Sc2Re3Al in P63/mmc / DFT (r2SCAN) / computed bandgap energy: 0.00 eV
tetragonal YTOS in I4/mmm / hybrid DFT (HSE06) / computed direct gap E_g^dir: 1.98 eV [experimental value: band gap = 1.9 eV (Ruddlesden-Popper type layered perovskite, tetragonal, powder, UV-vis diffuse reflectance spectroscopy)]
tetragonal bismuth oxyselenide in I4/mmm / vdW-DF-cx / atomic volume: 18.4 Å3/atom [experimental value: volume = 18.49 Å³/atom (diffraction)]
orthorhombic CsCoTiO4 in Pmmn / r2SCAN+rVV10 / G-modulus: 35.7 GPa / Young's modulus of elasticity: 94.7 GPa